Simulation summary

| compound | symmetry | functional | atomic volume [A^3/atom] | experimental value |
|---|---|---|---|---|
| SnPtS4 | C2/m | PBE+D3(BJ) | 20 | - |
| Na2Mn2O3 | P43212 | PBE+U | 14 | volume = 13.95 Å³/atom (293 K, diffraction) |